Simulation summary

| Crystal | Symmetry | Case | observed | Method | Remark | Result |
|---|---|---|---|---|---|---|
| AgNa<sub>3</sub>O | Pm-3m, no. 221 | -2.4% isotropic strain within the (001) plane | - | MACE-MPA-0 (machine-learned potential) | without LO-TO splitting | top zone-centre optical mode 327 cm^-1 |
| HfSiO4 | P2 | - | HfSiO4 (I41/amd): volume = 10.73 Å³/atom (diffraction) | DFT (PBEsol) | - | cell volume per atom 18.6 Å³ per atom |
| Cs2SiP2 | Ibam | -1% uniaxial strain along [010] | - | DFT (PBEsol) | - | longest Si–neighbour distance in the first coordination sphere 2.279 Å; average lateral strain 0.218 % |
| CuNiLi<sub>2</sub>O<sub>4</sub> | I-4m2, no. 119 | - | - | DFT (PBE) | doubtful: it includes the strain energy of another functional's geometry | formation energy per atom -1.16 eV per atom |
| CuWO4 | P-1 | +1% uniaxial strain along [010], other dimensions held | - | DFT (PBE) | doubtful | magnetic moment 0.17 Bohr magnetons per atom |
| Re3Al | Cmcm | - | - | r2SCAN meta-GGA | - | cell volume per atom 14.7 Å³ per atom |
| alpha-Si<sub>3</sub>N<sub>4</sub> | - | -2.4% isotropic strain within the (0001) plane | unstrained Si3N4 (P31c): volume = 10.49 Å³/atom (diffraction) | DFT (PBEsol) | - | cell volume per atom 10.2 Å³ per atom |
| AlTh | Cmcm, no. 63 | uniaxial strain ε = +3.6% along [100] | - | r²SCAN+rVV10 | - | N(E) within ~0.2 eV of E<sub>F</sub> 0.923 states/eV per atom; Fermi-surface average of v<sub>F</sub> 3.722 10⁵ m/s; E<sub>strain</sub> 7.937 meV atom⁻¹; uniaxial tensile stress (negative in compression) 2.857 GPa |
| AuCu2AsTe4 | P-42m | - | - | PBEsol+D3 | - | calculated band gap 0.00 eV |
| LuLaO<sub>3</sub> | P3m1, no. 156 | uniaxial strain ε = -1.6% along [0001] | - | DFT (PBE) | doubtful | mean NN distance 2.275 Å; shortest O nearest-neighbour distance 2.129 Å |
| Mg3Zn5O8 | Pm | +2% biaxial strain in the (001) plane | - | rigid-ion Morse (force field) | - | cell volume per atom 12.3 Å³ per atom |
| Ge<sub>4</sub>SSe<sub>3</sub> | Cm, no. 8 | - | - | r2SCAN meta-GGA | doubtful: it includes the strain energy of another functional's geometry | formation energy per atom -0.22 eV per atom |
| GaInCu<sub>2</sub>O<sub>4</sub> | P-3m1, no. 164 | - | - | LDA+U | - | m<sub>h</sub>* (harmonic average over directions) 2.049 m_0 |
| Zr<sub>3</sub>CN | R-3, no. 148 | -1% isotropic strain within the (0001) plane | - | PET-OMat-S (machine-learned potential) | - | cell volume per atom 14.8 Å³ per atom |
| Hg<sub>4</sub>SSe<sub>2</sub>Te | P3m1, no. 156 | - | - | DFT (PBE) | - | mass per unit volume 7.417 g/cm³; mean NN distance 2.694 Å; lattice parameter along the a axis 4.454 Å; cell parameter along the c axis 14.59 Å; average distance from the Hg site to its 4 nearest neighbors 2.733 Å |
| α-Y | - | uniaxial strain ε = +1.5% along [11-20] | unstrained Y (P63/mmc): volume = 33.18 Å³/atom (diffraction) | BLYP | - | cell volume per atom 34.0 Å³ per atom |